Calculated properties

According to GGA-PBE, FeNiB2 in I-4m2 (+3.6% biaxial strain in the (100) plane, other dimensions held) has a mean density of states in a window of roughly ±0.2 eV centred on E_F of 0.605 states/eV per atom, a spin polarisation near the Fermi level of -13.87 %, a largest on-site spin moment of 1.483 μB, an E_strain of 35.41 meV/atom and a mean in-plane normal stress in the tension-positive convention of 18.03 GPa. According to GGA-PBE, CrW in Cmmm has a mean density of states in a window of roughly ±0.2 eV centred on E_F of 0.697 states/eV per atom, a mean magnitude of the group velocity on the Fermi surface of 5.205 10⁵ m/s, a G_Hill of 130.5 GPa, a Young's modulus (Voigt–Reuss–Hill average) of 337.8 GPa, a Poisson's ratio ν_H in the Hill approximation of 0.294 and a longitudinal sound velocity v_l (polycrystalline) of 5.673 km/s. According to GGA-PBE, CoNi₆Cu in P4/mmm, no. 123 (-1.6% uniaxial strain along [001]) has a mean density of states in a window of roughly ±0.2 eV centred on E_F of 1.152 states/eV per atom, a spin polarisation near the Fermi level of -70.65 % and a largest on-site spin moment of 1.768 μB. According to GGA-PBE, MnNiAs₂ in P3̄m1, no. 164 (-3.6% biaxial strain in the (0001) plane) (remark: not the ground state) has a mean density of states in a window of roughly ±0.2 eV centred on E_F of 0.524 states/eV per atom, a mean magnitude of the group velocity on the Fermi surface of 4.861 10⁵ m/s, a spin polarisation near the Fermi level of -23.44 %, a largest on-site spin moment of 2.361 μB and a mean in-plane normal stress in the tension-positive convention of -5.144 GPa. According to DFT-LDA, MoVS₂Se₂ in P6̄m2, no. 187 (-1.5% biaxial strain in the (0001) plane) has a mean density of states in a window of roughly ±0.2 eV centred on E_F of 0.533 states/eV per atom, a spin polarisation near the Fermi level of -17.11 % and a largest on-site spin moment of 0.346 μB. According to WC, BaCoSO in Cmcm (-2% biaxial strain in the (100) plane) has a mean density of states in a window of roughly ±0.2 eV centred on E_F of 0.557 states/eV per atom, a spin polarisation near the Fermi level of -74.96 % and a largest on-site spin moment of 2.363 μB. In experiments on unstrained BaCoSO (orthorhombic, BaZnSO type, Cmcm), the ordered moment is 3.017 μB (single crystal, for Co, 100 K, neutron Laue diffraction refinement). According to DFT-LDA, Ni₃Sn₄ in C2/m, no. 12 has a mean density of states in a window of roughly ±0.2 eV centred on E_F of 0.391 states/eV per atom. At the GGA-PBEsol level, Cd5SeTe4 in I4/mmm shows a mean density of states in a window of roughly ±0.2 eV centred on E_F of 0.431 states/eV per atom.